the study of adsorption in HSE06+D4 (starting from r2SCAN's structures) run on ThW2Si2C [P4/mmm], (001) surface finished: ΔE_O* (HSE06+D4) = -2.11 eV
DFT-r2SCAN run on Ir3 Nd1 Si2 [No. 74] finished: ΔHf = -1.03 eV/atom
DFT-HSE06 run on As3 Cd2 Ge2 P1 [No. 5] finished: calculated Eg (direct) = 0.74 eV
DFT-HSE06 run on RbIO4 [I41/a] finished: calculated Eg (direct) = 4.72 eV, mass density = 3.86 g/cm^3, ΔE vs. competing phases = 98 meV/atom [experiment: density 3.918 g/cm³ (tetragonal, given as specific gravity)]
r2SCAN+rVV10 run on LiIn5Te8 [P-42m], neutral Te vacancy finished: net moment change per monovacancy (ΔM_vac) = 0.00 μB
DFT-r2SCAN run on Pd1 Ti5 [No. 65] finished: maximum on-site magnetic moment = 0.61 μB, μ0M = 0.00 T, Fermi-level spin polarization magnitude = 0.00 %, energy of the lowest non-ferromagnetic order relative to the ferromagnetic state = -24 meV per magnetic atom
RPBE run on Fe3Sn4 [C2/m], (20-1) surface finished: surface energy per unit area = 0.68 J/m²
r2SCAN+rVV10 run on In1 Te2(021) surface [No. 63] finished: surface energy per unit area = 0.30 J/m²
a search for surface states (r2SCAN+rVV10) run on cadmium tetraphosphide [No. 14] finished: calculated in-gap extent of unoccupied surface states below the bulk CBM = 0.00 eV, calculated band gap narrowing due to occupied surface states = 0.00 eV, calculated total extent of surface states into the band gap = 0.00 eV
DFT-r2SCAN run on Cu2 Pt5 Y3(110) surface [No. 127] finished: surface energy per unit area = 1.55 J/m²
DFT-r2SCAN run on Cu2ZnSiSe2S2 [C2] finished: ΔHf = -0.58 eV/atom
derived from HSE06, and from the study of doping limits (r2SCAN, against HSE06's band edges) run on Cd1 Cu1 O4 V1 [No. 63] finished: energy span from the hole-doping limit to the electron-doping limit = 1.09 eV
G₀W₀@r2SCAN run on Mg1 O3 Zn2 [No. 44], against: water finished: calculated G₀W₀ quasiparticle band gap = 3.83 eV [experiment: Mg1 O3 Zn2 (alloy, P63mc): band gap 3.99 eV (film, optical transmission)]
RPA, on RPBE's structures run on Ti3WC4 [I4/mmm], (001) surface, sites: 1 finished: RPA adsorption energy of OH = -0.01 eV
r2SCAN+rVV10 run on La16FeCu15Sb32 [I-42m] finished: shear modulus = 37 GPa, modulus of elasticity = 94 GPa
DFT-HSE06 run on Ag16 Al15 S24 Sb1 Se8 [No. 1] finished: magnetic moment per atom = 0.00 μB per atom
DFT-r2SCAN run on SrCu4Ga2 [I4/mmm], (001) surface, slab: large finished: E_ads(F) from r2SCAN = -1.481 eV
DFT-r2SCAN run on Bi3 Ni1 Th5(21-30) surface [No. 193], no spin finished: surface energy per unit area = 0.88 J/m²
r2SCAN+rVV10 run on Sr2Ru3O10 [C2/m], (100) surface finished: IP = 4.31 eV
DFT-PBEsol run on Ga1 N2 Ti3(10-12) surface [No. 194] finished: work function φ = 3.47 eV
DFT-r2SCAN run on Ag1 Se3 Y4 [No. 166] finished: bulk modulus = 76 GPa
DFT-r2SCAN run on Mn3Ge5Br16 [Cm] finished: mass density = 3.96 g/cm^3, ΔE vs. competing phases = 28 meV/atom, cohesive energy per atom = 2.91 eV/atom
DFT-r2SCAN run on Al1 O1 Ti2 [No. 194] finished: minimum site-exchange energy of two unlike atoms = 1.62 eV
DFT-r2SCAN run on H14 Na1 O24 P8 Sc3 [No. 2] finished: shear modulus = 18 GPa, modulus of elasticity = 46 GPa